Crystal, Space group, Case, lab value, Theory, Remark, Result
Ba2CoO4, P21/c, -, -, r2SCAN+U, -, calculated density 5.56 g/cm³; energy relative to competing phases -19 meV per atom
IrZnB, No. 43, -, -, PBE, -, heat of formation -0.1 eV atom⁻¹
Ba2FeTiO6, No. 139, -, -, r2SCAN+U, -, heat of formation -2.8 eV atom⁻¹
ZrPd3, Pm-3m, -, "ZrPd3 (P63/mmc): formation enthalpy = -337.6 kJ/mol (powder, direct synthesis calorimetry)", the RPA on formation and cohesion (on PBEsol's orbitals), from hcp Zr, formation energy in the random phase approximation -0.85 eV atom⁻¹
LiSr3Rh, P63/mmc, -, -, r2SCAN+rVV10, -, calculated density 3.23 g/cm³; energy relative to competing phases 40 meV per atom; crystal binding energy relative to isolated atoms 2.74 eV atom⁻¹; Fermi-level density of states 0.68 per eV per atom
BaYCuS3, Cmcm, "gap: HSE06, wavelength: 589, thickness: 500", -, "an independent-particle absorption spectrum (r2SCAN, shifted to HSE06's gap)", -, calculated absorption onset offset E_onset − E_g 0.64 eV; spread in the absorption edge across light polarizations 0.47 eV; linear absorption coefficient at a wavelength of 589 nm 0.00 per μm; maximum theoretical power conversion efficiency (PCE) of a solar absorber layer 500 nm thick 5.8 %; real refractive index (589 nm) 2.54; birefringence at 589 nm 0.084
FeAl(PO4)2, No. 5, -, -, r2SCAN, -, volume per atom 15 A^3/atom
Cs2Mn4SnSb2, No. 139, -, -, r2SCAN+rVV10, -, heat of formation -0.3 eV atom⁻¹
AgMo6S8, No. 148, -, -, r2SCAN, -, net magnetization 0.0 μ_B/atom
KMo2TeF5, No. 123, -, -, r2SCAN+U, -, highest magnetic moment on any atom 1.98 μ_B; saturation magnetization 0.40 T; magnitude of the spin polarisation of the Fermi-level density of states 100 %; min(E_non-FM) − E_FM 11 meV per magnetic atom
LaYS3, Cmc21, -, -, r2SCAN+rVV10, -, net magnetization 0.0 μ_B/atom
Rb2FeO4, Pnma, -, -, r2SCAN, -, volume per atom 18 A^3/atom
ZrTa4N5, R-3m, -, -, r2SCAN, -, heat of formation -1.4 eV atom⁻¹
KBaNb2O6, P4/mmm, -, -, PBE, -, volume per atom 14 A^3/atom
LiZn2BO4, No. 31, -, -, HSE06, -, calculated smallest direct gap 4.98 eV
NaFe(CN)3, R-3m, -, -, PBE, -, calculated smallest direct gap 2.10 eV
KFeS2, No. 15, -, density = 2.563 g/cm³, r2SCAN, -, calculated density 2.64 g/cm³; energy relative to competing phases -62 meV per atom; crystal binding energy relative to isolated atoms 3.90 eV atom⁻¹
TlAlF4, P4/mmm, -, -, HSE06, -, calculated bandgap 5.5 eV
Cu2ZnCl4, No. 121, -, -, r2SCAN, -, r2SCAN electronic dielectric constant 3.73
Rb2Au2Zn, No. 63, -, -, r2SCAN, -, calculated density 6.35 g/cm³; crystal binding energy relative to isolated atoms 2.21 eV atom⁻¹; Fermi-level density of states 0.03 per eV per atom
BaLaTa2N5, No. 123, -, -, r2SCAN, -, net magnetization 0.0 μ_B/atom
SrGe2O5, No. 64, -, -, HSE06, -, calculated smallest direct gap 4.16 eV; calculated density 5.66 g/cm³; energy relative to competing phases 46 meV per atom
TlAgAsTe2, P21/c, -, -, r2SCAN+rVV10, -, calculated density 7.21 g/cm³; energy relative to competing phases 12 meV per atom; crystal binding energy relative to isolated atoms 2.86 eV atom⁻¹
CaMn2Ge2, No. 139, "double counting: fixed, kelvin: 600", -, "PBEsol+DMFT at 600 K with a fixed double counting, paramagnetic", -, DMFT bandgap E_g in the PM phase 0.0 eV; largest long-lived local moment of the paramagnet along a single axis from dynamical mean-field theory 3.2 μ_B; largest DMFT instantaneous on-site magnetic moment (z component) 3.45 μ_B
YMgAl, R-3m, -, -, LDA, -, TD-DFT reflectivity R at λ = 58.4 nm 0.10 %; TD-DFT reflectivity R at λ = 30.4 nm 0.58 %; absorption length at 58.4 nm (TDDFT) 264.9 nm; absorption length at 30.4 nm (TDDFT) 31.2 nm
Ca2Fe2O5, No. 121, -, "Ca2Fe2O5 (orthorhombic, Pnma): density = 4026 kg/m³ (X-ray density)", r2SCAN+U+rVV10, -, calculated density 3.93 g/cm³; energy relative to competing phases 112 meV per atom
K2Na3Cd5O5F5, No. 99, -, -, r2SCAN, -, heat of formation -2.0 eV atom⁻¹
Fe3SbO4(AsO4)2, No. 1, -, -, r2SCAN+U, -, spin polarisation of the current along its most favourable direction 0.0 %; maximal altermagnetic spin-splitting energy 0.00 eV; average altermagnetic spin splitting 0.000 eV
AgVO3, R32, -, AgVO3 (C2/c): volume = 14.08 Å³/atom (diffraction), PBE, -, volume per atom 30 A^3/atom
Re3Te2S2Cl, No. 2, -, -, PBE, -, net magnetization 0.0 μ_B/atom
LaSb3F12, No. 8, -, -, r2SCAN+D3, -, heat of formation -3.0 eV atom⁻¹
AgBI4, No. 41, -, -, r2SCAN+rVV10, -, heat of formation -0.1 eV atom⁻¹